First-principles data

r²SCAN gives AuNi2Y3 (P4/mmm) a lowest optical phonon at the zone centre (negative if imaginary) of 49.65 cm⁻¹.
GGA-PBEsol gives GaZnAuTi (Pmmm) (remark: without LO-TO splitting) a highest zone-center phonon frequency of 268 cm⁻¹.
LDA+SOC predicts that Al2CuTa (P4/mmm) (at the lattice parameters of TaCuGa2) has a theoretical band gap of 0.00 eV.
HSE predicts that ordered In0.25Al0.75P0.75As0.25 (P3m1) (remark: without LO-TO splitting) has a highest zone-center phonon frequency of 460 cm⁻¹.
r²SCAN+rVV10 gives Zr3ZnN (Pmmm) a volume of 17.5 Å³ per atom.
r²SCAN predicts that VTaB4 (Immm) has a density of states within about 0.2 eV of the Fermi level of 0.378 states/eV per atom, a Drude plasma energy (mean over directions) of 6.151 eV and a resistivity times mean free path, ρλ (mean over directions) of 7.609 10⁻¹⁶ Ω m².
PBEsol+DMFT gives TiReSeTe3 (P3m1) a largest lasting moment of a d shell in the paramagnet of 0.139 μB, a largest instantaneous moment of a d shell of 1.559 μB and a mass enhancement of the quasiparticles of 1.062.
GGA-PBEsol predicts that Ag2Pt5Pd (Immm) (+1.6% uniaxial strain parallel to [001]) (remark: without LO-TO splitting) has a highest zone-center phonon frequency of 220 cm⁻¹.
r²SCAN predicts that ordered SrTe0.2S0.6Se0.2 (Cm) has a mean electronic relative permittivity of 4.618 and a long-wavelength refractive index (mean over directions) of 2.149.
r²SCAN gives Rh9Ta2Zr (P-3m1) (+2% uniaxial strain parallel to [11-20]) (remark: without LO-TO splitting) a highest zone-center phonon frequency of 247 cm⁻¹.
PET-OMAD-S (machine-learned potential) predicts that Zn3AsCl3 (Pm) has a formation energy of -0.77 eV per atom.
SevenNet-l3i5 (machine-learned potential) predicts that LuNaAs2O7 (C2) has a volume of 14.4 Å³ per atom.
AM05 gives Co5Mg (P-62m) a density of states within about 0.2 eV of the Fermi level of 1.033 states/eV per atom, a spin polarisation near the Fermi level of -66.03 % and a largest spin moment on one atom of 1.490 μB.
r²SCAN-L predicts that ZnRu3Si2 (P4/mmm) has a theoretical band gap of 0.00 eV.
DFT-LDA gives CaGeN (P4/nmm) a density of states within about 0.2 eV of the Fermi level of 0.177 states/eV per atom.
GGA-PBEsol predicts that CdBeSe2 (P-4m2) (+0.5% (001) biaxial strain) has an energy relative to the unstrained cell of 0.245 meV/atom and a mean in-plane stress, positive in tension of 0.376 GPa.
WC gives SnInAu (F-43m) a volume of 24.4 Å³ per atom.
r²SCAN predicts that NaCuHgSiS4 (I-4) has a density of 4.282 g/cm³, a mean distance to the nearest neighbour of 2.284 Å, a lattice constant a of 5.588 Å, a lattice constant c of 11.02 Å and a mean distance from the Na site to its 4 nearest neighbours of 2.641 Å.
r²SCAN gives V2Ta4N3 (C2/m) a volume of 12.4 Å³ per atom.
HSE predicts that Zr3Si3N8 (R-3m) has a volume of 10.8 Å³ per atom.
PET-OMAD-S (machine-learned potential) predicts that PbLi3 (Fm-3m) (under 3 GPa pressure) has a lowest optical phonon at the zone centre (negative if imaginary) of 218.0 cm⁻¹.
r²SCAN+rVV10 gives Ni5Pt3Al2 (Pm) a density of states within about 0.4 eV of the Fermi level of 1.125 states/eV per atom and an energy of mixing from Ni4Al and Pt4Al in the I4/m structure of -62.71 meV/atom.
When CdS (F-43m) is measured, the highest zone-centre phonon is 246 cm⁻¹ (film, 4.1 nm, 100 K, in situ resonant Raman). HISS gives NaCl-type cadmium(II) sulfide (-0.5% (110) biaxial strain) (remark: without LO-TO splitting) a highest zone-center phonon frequency of 139 cm⁻¹.
GGA-PBEsol gives Au2HPS4 (P1) a lowest optical phonon at the zone centre (negative if imaginary) of 46.75 cm⁻¹, a mean electronic relative permittivity of 6.382 and a long-wavelength refractive index (mean over directions) of 2.526.